Nb2PdS6, ultrathin sheet, under an in-plane biaxial strain of -1% / rev-vdW-DF2 / density of states within about 0.2 eV of the Fermi level: 0.161 states/eV per atom / energy relative to the unstrained cell: 2.432 meV/atom / mean in-plane stress, positive in tension: -1.181 N/m
Ge2PBr, ultrathin sheet, under an in-plane biaxial strain of -2% / DFT (PBEsol) / electron affinity: 4.23 eV
monoclinic MnPTe3 (C2/m) / rev-vdW-DF2 / density of states within about 0.2 eV of the Fermi level: 0.440 states/eV per atom / largest spin moment on one atom: 2.456 μB
cubic CuCdPdEu (F-43m) / rSCAN / theoretical band gap: 0.00 eV
hexagonal SnO2 (P6322) / PET-OMat-S (machine-learned potential) / volume: 24.7 Å³/atom; vs experiment: SnO2 (P42/mnm): volume 11.92 Å³/atom (diffraction)
Cs2LiIrC6N6 (Fm-3m) / DFT-LDA / theoretical band gap: 5.10 eV
monoclinic Ga6AsSb5 (Pm) / DFT (PBEsol) / volume: 27.5 Å³/atom
Au, under 7.5 GPa / DFT (PBEsol) / theoretical band gap: 0.00 eV; vs experiment: Au (Fm-3m) at ambient pressure: band gap 0 eV (a metal, no gap)